compound	space group	case	functional	remark	calculated minimum vertical band gap [eV]	observed
Mg2SiGeO6	R3, No. 146	+1.5% (0001) biaxial strain	GGA-PBEsol	-	4.611	-
Sc3InAl2N6	C2, No. 5	-2% [001] uniaxial strain	PBE0	-	3.654	-
InGaPAs	P3m1, No. 156	under 4 GPa	GGA-PBEsol	doubtful: the gap is so narrow that the bands may be crossed or inverted	0.064	-
RbMgF3	Pm-3m	on the lattice of CsMgF3	HSE06@PBE	-	8.667	-
Y2Ni2SiTe	R3m, No. 160	-	DFT-LDA	-	0.719	-
GaAl7N8	P3m1	at 3 GPa	PBE0@PBE	-	5.483	-
LaYGa2O6	R32, No. 155	-1% [0001] uniaxial strain	GGA-PBEsol	-	3.891	-
MgAl2SiO6	P-3m1, No. 164	ε_biax = +3% in the (0001) plane, all other strains zero	LDA (VWN)	-	0.724	-
wurtzite ZnTe	P63mc	-	PW91	-	1.096	ZnTe (P63mc): band gap 2.3 eV (nanostructure, micro-photoluminescence of single nanowires at room temperature)
W4Te7S	Cm, No. 8	-	HSE06@PBE	-	1.181	-
CuAu-ordered Ga2PAs	P-4m2, No. 115	-	HSE	-	1.497	GaP0.5As0.5 (alloy, F-43m): smallest direct gap 2.04 eV (polycrystal, 1e+17 carriers per cm³, 300 K, electroreflectance)
MgCl2	-	2D form, lattice fixed to that of MgBr2	HSE06@PBE	-	7.093	-
Cd3SeTe2	Imm2	+2.4% shear strain between [010] and [100]	DFT-LDA	-	0.519	-
Ga2TeSe	P3m1	-	vdW-DF-cx	-	0.464	GaTe0.5Se0.5 (alloy, monoclinic, C2/m): band gap 1.8 eV (nanostructure, photoluminescence)
Na2GeO3	Cmc21, No. 36	under 15 GPa	GGA-PBEsol	-	3.550	-
cubic Cs3Sb	-	+1.2% [110] uniaxial strain	GGA-PBEsol	-	1.087	unstrained Cs3Sb (alloy, Fd-3m): band gap 1.6 eV (300 K)
MgZnO2	P4/mmm, No. 123	+2% [100] uniaxial strain	LDA (VWN)	-	2.973	MgZnO2 (alloy, P63mc): band gap 4.5 eV (film)
Mo2SSe3	-	2D form, both in-plane lattice constants changed by -0.75%	GFN1-xTB (tight binding)	-	1.427	-
cubic perovskite LaAlO3	-	-	PBE+SOC	-	3.565	LaAlO3 (perovskite, R-3c): band gap 5.6 eV
KTlTeI6	P42/mmc, No. 131	under 3 GPa	DFT-LDA	-	1.070	-
NaBiO2	C2/c	-	GGA-PBEsol	-	1.156	-
Pb2ZrTiO6	Fm-3m, No. 225	-	HSE	-	3.559	-
InGa3Al2N6	P3m1, No. 156	-1.2% (0001) biaxial strain	GGA-PBE	-	0.845	-
SnGeF8	C2/m	-	PBE0@PBE	-	6.747	-
HfZr2TiO8	C222, No. 21	-	r²SCAN	-	3.482	-
Y6ScAlN8	C2/m, No. 12	-1% (001) biaxial strain	GGA-PBEsol	doubtful: the gap is so narrow that the bands may be crossed or inverted	0.429	-
rock-salt RbH	Fm-3m	-3% biaxial strain in the (001) plane, other dimensions held	HSE	-	3.882	unstrained RbH (Fm-3m): optical gap 4.91 eV (at an unstated temperature, by optical transmission)
AlGaO3	R3c, No. 161	-1% (11-20) biaxial strain	r2SCAN+D4	-	4.886	AlGaO3 (alloy, R-3c): band gap 6.45 eV (film, XPS energy-loss onset)
PbTe	P63/mmc	-	GW (G₀W₀@PBE)	-	1.359	PbTe (rocksalt, Fm-3m): smallest direct gap 0.32 eV (300 K, direct)
Ba3ZrTi2O9	P4mm, No. 99	-	GGA-PBEsol	-	2.012	-
Ge4SSe2Te	Pm, No. 6	+1% (001) biaxial strain	r2SCAN+rVV10	-	0.917	-
2H-CuAlO2	-	-4.5% [0001] uniaxial strain	GGA-PBE	-	2.626	-